According to r²SCAN, the (11-23) surface of InVF6 (R-3) has a valence band maximum below the vacuum level of 6.68 eV.
According to r²SCAN, the (101̄) face of BaV₃O₈ (P2₁/m) has a valence band maximum below the vacuum level of 5.79 eV.
According to r2SCAN+U, the (011̄2) face of alpha-Fe₂O₃ has a valence band maximum below the vacuum level of 6.10 eV. Measurements on Fe2O3 (hematite (alpha, corundum type), R-3c) find an ionisation energy of 6.6 eV (film, photoelectron spectroscopy).
According to r2SCAN+rVV10, the (001) face of HBO₂ (P2₁2₁2₁) has a valence band maximum below the vacuum level of 8.41 eV.
According to r2SCAN+rVV10, the (110) face of TlGaSe₂ (I4/mcm) has a valence band maximum below the vacuum level of 4.68 eV.
According to r²SCAN, the (311̄) face of Th₂HfO₆ (P2₁/c) has a valence band maximum below the vacuum level of 6.20 eV.
According to r²SCAN, the (010) face of ScAsO₄ (P2/c) has a valence band maximum below the vacuum level of 8.39 eV.
At the r2SCAN+rVV10 level, the (0001) face of Tl₂In₂Se₃ (P6̄2m) shows a valence band maximum below the vacuum level of 3.74 eV.
According to r²SCAN, the (10-10) surface of wurtzite MgSe (P63mc) has a valence band maximum below the vacuum level of 6.42 eV.
At the r2SCAN+rVV10 level, the (110) surface of SbO(PO4) (C2/c) shows a valence band maximum below the vacuum level of 9.34 eV.
At the r²SCAN level, the (101) face of NaMn₃AlO₈ (P2₁) shows a valence band maximum below the vacuum level of 5.80 eV.
At the r²SCAN level, the (001) surface of RbK2LiGe3Si (P212121) shows a valence band maximum below the vacuum level of 2.36 eV.
At the r²SCAN level, the (010) face of K₃AsS₄ (Pnma) shows a valence band maximum below the vacuum level of 4.43 eV.
According to r²SCAN, the (105) face of Sr₂Mn₂OSe₂F₂ (I4/mmm) has a valence band maximum below the vacuum level of 3.23 eV.
At the r²SCAN level, the (010) surface of LiMnO2 (Pmmn) shows a valence band maximum below the vacuum level of 4.71 eV.
According to r2SCAN+rVV10, the (0001) face of TiGeSb₂S₆ (P6₃22) has a valence band maximum below the vacuum level of 4.67 eV.
According to r2SCAN+rVV10, the (001) face of HgMn₄Te₄ (P4/nmm) has a valence band maximum below the vacuum level of 4.73 eV.
At the r²SCAN level, the (100) face of BeMoO₄ (I4̄) shows a valence band maximum below the vacuum level of 8.73 eV.
At the r²SCAN level, the (001) face of NbPO₅ (P4₂/m) shows a valence band maximum below the vacuum level of 7.98 eV.
At the r2SCAN+rVV10 level, the (001) face of LiMnAs (P4/nmm) shows a valence band maximum below the vacuum level of 3.44 eV.
According to r²SCAN, the (112̄0) face of Ba₃LaGaIr₂O₁₂ (R3m) has a valence band maximum below the vacuum level of 5.27 eV.
At the r²SCAN level, the (110) face of BiThPaO₆ (Imm2) shows a valence band maximum below the vacuum level of 6.21 eV.
At the r²SCAN level, the (101̄4) face of TlAgZn₂O₄ (R3̄m) shows a valence band maximum below the vacuum level of 5.47 eV.
According to r²SCAN, the (0001) face of Li₄OF₂ (R3̄m) has a valence band maximum below the vacuum level of 5.64 eV.